Calculated properties

Q: What does DFT-PBE give for In2AlPSb2 (space group P3m1, trigonal)?
A: The polycrystalline shear modulus in the Voigt-Reuss-Hill approximation is 24.37 GPa, the Hill-averaged Young's modulus is 62.19 GPa, the elastic stiffness constant C11 is 81.51 GPa, the elastic stiffness constant C12 is 30.82 GPa, the elastic stiffness constant C13 is 24.82 GPa and the elastic stiffness constant C33 is 91.93 GPa.

Task: estimate the DFT-PBEsol result for ZrMnSi (space group Pnma) (no spin).
Answer: energy relative to the FM-initialized state 146.9 meV per Mn atom

Task: estimate the DFT-PBE result for TiVC2 (space group R-3m, rhombohedral) (under +2.25% shear between [1-100] and [0001]).
Answer: nearest-neighbor distance averaged over all atoms 2.085 Å, minimum first-shell distance around Ti 2.124 Å and longest Ti bond length in the first coordination shell 2.158 Å

Q: What does MACE-MPA-0+D3(BJ) (machine-learned potential) give for 3R-MoSSe (biaxial ε∥ = -2%, (0001) plane)?
A: The mean atomic volume is 18.1 Å3/atom.

Task: estimate the DFT-PBE result for Sc2LaAlO6 (space group R3, rhombohedral).
Answer: density 4.759 g cm⁻³, nearest-neighbor distance averaged over all atoms 2.032 Å, lattice parameter along the a axis 5.425 Å, length of lattice vector c 14.45 Å and mean La-site bond distance (CN = 6) 2.547 Å

Task: estimate the DFT (r2SCAN) result for Co5N8 (space group F-43m).
Answer: density of states N(E) averaged over approximately EF ± 0.4 eV 0.518 states/eV per atom, near-EF spin polarization 4.58 % and maximum atom-resolved spin moment 0.323 Bohr magnetons

Q: What does rev-vdW-DF2 give for InPtAgGa (space group F-43m, cubic)?
A: The formation energy is -0.05 eV atom⁻¹.

Q: What does PET-OMat-S (machine-learned potential) give for GaAl2AsSb2 (space group Pm, monoclinic)?
A: The formation energy is -0.22 eV atom⁻¹.

Task: estimate the hybrid DFT (HSE06) result for a free-standing 2D crystal of Ga2SeS (uniaxial strain of +2% parallel to the shortest primitive vector) (remark: doubtful).
Answer: E_vac − E_VBM 6.42 eV

Q: What does DFT-PBEsol give for θ-tantalum nitride (space group P-6m2, hexagonal) ((0001) plane strained biaxially by +1%, remaining dimensions unchanged)?
A: The computed energy gap is 0.00 eV.
In the lab, unstrained TaN (ε, hexagonal, P-62m) shows a band gap of 0 eV (a metal, no gap).

Task: estimate the DFT (r2SCAN) result for In3AlP2As2 (space group Pmm2, orthorhombic) (chemically ordered, Pm).
Answer: configurational energy (Pmm2 ordering taken as zero) -2.683 meV per atom

Q: What does DFT (LDA) give for Sn2GeSi3N8 (space group Pm) (-3% biaxial strain in the (010) plane) (remark: doubtful)?
A: The harmonic mean of the directional hole effective masses is 2.058 mₑ.

Q: What does DFT-PBEsol give for B5NP4 (space group Cm, monoclinic) (uniaxially strained by -2% along [010])?
A: The lattice parameter along the a axis is 10.21 Å, the lattice parameter b is 3.024 Å, the length of lattice vector c is 7.558 Å, the density is 3.134 g cm⁻³, the nearest-neighbor distance averaged over all atoms is 1.801 Å and the minimum first-shell distance around P is 1.899 Å.

Task: estimate the DFT-PBE result for Ag2TaSbO6 (space group R-3, rhombohedral).
Answer: density 8.271 g cm⁻³, nearest-neighbor distance averaged over all atoms 2.089 Å, lattice parameter along the a axis 5.557 Å, length of lattice vector c 13.84 Å and mean Ag-site bond distance (CN = 3) 2.408 Å

Q: What does DFT-PBEsol give for CsAuTe (space group Pmma, orthorhombic) (remark: doubtful)?
A: The εs is 10.1.

Q: What does MACE-MPA-0 (machine-learned potential) give for Mo2RuCo (space group P3m1)?
A: The elastic stiffness constant C11 is 296.0 GPa, the elastic stiffness constant C12 is 237.7 GPa, the elastic stiffness constant C13 is 159.6 GPa, the elastic stiffness constant C33 is 379.1 GPa and the elastic stiffness constant C44 is 6.57 GPa.

Task: estimate the DFT-PBEsol result for MgZnSe2 (space group P3m1, trigonal).
Answer: elastic stiffness constant C13 37.14 GPa, elastic stiffness constant C33 96.31 GPa and elastic stiffness constant C44 15.45 GPa

Q: What does PET-OMat-S (machine-learned potential) give for beta-gallium oxide (space group C2/m, monoclinic) (biaxial ε∥ = +3%, (100) plane)?
A: The mean atomic volume is 11.3 Å3/atom.
As measured, unstrained Ga2O3 (C2/m) has a volume of 10.44 Å³/atom (273 K, diffraction).

Task: estimate the PET-OMAD-S+D3(BJ) (machine-learned potential) result for W2Se3Te (space group P-3m1) (P-3m1 order with 24% unlike pairs).
Answer: polycrystalline shear modulus in the Voigt-Reuss-Hill approximation 47.21 GPa, Hill-averaged Young's modulus 116.2 GPa, highest zone-center phonon frequency of the computed cell 304.3 cm^-1, configurational energy relative to the ordered P3m1 structure containing 6% unlike pairs 0.656 meV per atom and ν (Hill average) 0.230

Task: estimate the DFT-PBE result for fluorite hafnium dihydride.
Answer: density of states N(E) averaged over approximately EF ± 0.2 eV 0.413 states/eV per atom and mean Fermi velocity ⟨vF⟩ 2.796 10⁵ m/s

Task: estimate the PBE+D3(BJ) result for W3VS7Se (space group P3m1, trigonal).
Answer: lattice parameter along the a axis 3.167 Å, length of lattice vector c 24.07 Å, density 7.194 g cm⁻³, nearest-neighbor distance averaged over all atoms 2.402 Å, minimum first-shell distance around Se 2.526 Å and longest Se bond length in the first coordination shell 2.526 Å

Q: What does SCAN give for vanadium(III) oxychloride (space group P2/c, monoclinic) (remark: doubtful: the gap is so narrow that the bands may be inverted)?
A: The effective mass of electrons is 1.17 mₑ.

Q: What does DFT (LDA) give for Sn3SiC4 (space group P-43m) (-0.8% biaxial strain in the (001) plane)?
A: The mean atomic volume is 13.9 Å3/atom.

Q: What does GW (G0W0 from PBE) give for SnGeO4 (space group Cmmm)?
A: The computed smallest direct gap is 1.929 eV.

Q: What does rev-vdW-DF2 give for Ge2SbGaSe5 (space group P3m1) (remark: doubtful: the gap is so narrow that the bands may be crossed or inverted)?
A: The computed energy gap is 0.04 eV.

Task: estimate the LAK result for Sc4GeO8 (space group C2/m, monoclinic) (remark: doubtful: it includes the strain energy of another functional's geometry).
Answer: formation energy -3.32 eV atom⁻¹

Task: estimate the DFT-PBEsol result for silver arsenide (space group Pmm2, orthorhombic) (biaxial ε∥ = +1%, (001) plane).
Answer: density of states N(E) averaged over approximately EF ± 0.2 eV 0.292 states/eV per atom, mean Fermi velocity ⟨vF⟩ 7.793 10⁵ m/s, strain energy per atom 1.237 meV per atom and average in-plane normal stress (+ tensile, − compressive) 1.157 GPa

Task: estimate the PET-OMat-S (machine-learned potential) result for Al3N2P (space group P3m1).
Answer: softest optical mode frequency at q = 0 (negative if unstable) 59.03 cm^-1

Task: estimate the PW91 result for a free-standing 2D crystal of platinum diselenide.
Answer: E_vac − E_CBM 4.43 eV

Q: What does DFT (r2SCAN) give for In4AlPAs4 (space group Cm, monoclinic)?
A: The effective mass of electrons is 0.05 mₑ.

Task: estimate the DFT-PBE result for Tb2BiO2 (space group I4/mmm, tetragonal) (biaxial ε∥ = -3%, (100) plane).
Answer: net spin moment 2.38 μB/atom

Q: What does DFT-PBE give for Cs2AgGaCl6 (space group P-3m1, trigonal) (uniaxially strained by +1.6% along [0001])?
A: The softest optical mode frequency at q = 0 (negative if unstable) is 31.51 cm^-1.